| Crystal | Space group | System | measured | Method | Remark | Result |
|---|---|---|---|---|---|---|
| monoclinic zinc tantalate (ZnTa$_2$O$_6$) | #5 | - | ZnTa2O6 (Pbcn): volume = 11.32 Å³/atom (diffraction) | HSE06 hybrid DFT | - | volume per atom 12.5 A^3/atom |
| trigonal magnesium silicon nitride (MgSiN$_2$) | #156 | - | MgSiN2 (Pna21): bulk modulus = 184 GPa (powder) | r2SCAN meta-GGA | - | bulk modulus B 166 GPa |
| rhombohedral ordered In$_{0.2}$Ga$_{0.8}$P$_{0.6}$Sb$_{0.4}$ | #160 | - | - | HSE06 hybrid DFT | - | volume per atom 24.7 A^3/atom |
| tetragonal Al2 Ga1 N3 | #139 | under 10 GPa | - | r2SCAN meta-GGA | doubtful | κ$_{ph}$ ∥ c at room temperature 30.07 W/m-K |
| trigonal Bi1 La1 O6 Ti1 | #149 | - | - | DD-r2SCANH+SOC | - | theoretical electronic band gap 4.11 eV |
| trigonal Hf1 Se1 Te1 | #156 | under 1.5 GPa | - | optB88-vdW | - | volume per atom 27.4 A^3/atom |
| tetragonal Ag1 Cu1 Sc1 Y1 | #99 | - | - | WC | - | electronic density of states near the Fermi level (within about 0.2 eV) 0.720 states/eV per atom; average Fermi velocity 3.932 10⁵ m/s |
| Ni3In2Te2 | R-3m | - | - | vdW-DF3-opt1 | - | electronic density of states near the Fermi level (within about 0.2 eV) 0.529 states/eV per atom |
| SrAg2SiS4 | I222 | - | - | r2SCAN meta-GGA | - | bulk modulus B 51 GPa |
| hexagonal Cu6 In1 Sn1 | #187 | - | - | MACE-MPA-0 (machine-learned potential) | without LO-TO splitting | highest optical phonon frequency at Γ 196 cm⁻¹ |
| monoclinic ordered Ge$_{0.25}$Si$_{0.75}$ | #10 | - | - | PET-OMAD-S (machine-learned potential) | - | volume per atom 20.6 A^3/atom |
| tetragonal In1 Ta1 Zr2 | #123 | - | - | DFT (PBEsol) | - | resistivity ρ at 300 K 49.6 uOhm cm |
| CsCdAs | P4/nmm | - | - | r2SCAN+SOC | doubtful: it includes the strain energy of another functional's geometry | formation energy -0.56 eV per atom |
| zinc-blende BeSe | F-43m | - | - | DFT-LDA | - | highest Γ-point phonon frequency of the simulation cell 620.2 cm⁻¹ |
| orthorhombic Ba3 O7 Sr4 | #71 | -3.6% [001] uniaxial strain | - | r2SCAN meta-GGA | - | cell parameter a 3.810 Å; b-axis length 5.374 Å; lattice parameter c 25.51 Å; crystallographic density D$_x$ 5.560 g/cm³; mean nearest-neighbor separation 2.591 Å; minimum first-shell distance around Sr 2.505 Å |
| orthorhombic Mo4 Ta1 W3 | #47 | - | - | LDA (VWN) | - | electronic density of states near the Fermi level (within about 0.2 eV) 0.543 states/eV per atom |
| rhombohedral Br6 Lu1 Na3 | #146 | - | - | PET-MAD-S 1.6+D3(BJ) (machine-learned potential) | - | bulk modulus B 21 GPa |
| cubic Rh1 Ti1 Zn6 | #225 | - | - | PET-OMat-S (machine-learned potential) | - | volume per atom 14.6 A^3/atom |
| Sc2Zr2Cd | I4/mmm | - | - | r2SCAN meta-GGA | - | resistivity ρ at 300 K 71.0 uOhm cm |
| tetragonal Co2 Ge2 Ta1 Ti1 | #99 | - | - | MS-B86bl | - | electronic density of states near the Fermi level (within about 0.2 eV) 0.494 states/eV per atom |
| tetragonal ordered Cd$_{0.8}$Hg$_{0.2}$S$_{0.8}$Te$_{0.2}$ | #119 | - | - | r2SCAN meta-GGA | - | formation energy -0.63 eV per atom |
| tetragonal Pd1 Zn1 Zr2 | #123 | - | - | DFT (PBEsol) | doubtful | in-plane Drude plasma frequency 4.267 eV |
| tetragonal ordered Ti$_2$Sn$_{0.5}$Ge$_{0.5}$AsTe$_2$ | #121 | under 4.5 GPa | - | BEEF-vdW | - | volume per atom 19.9 A^3/atom |
| monoclinic C3 N1 Sc1 Sn3 | #6 | - | - | TASK | - | theoretical electronic band gap 2.19 eV |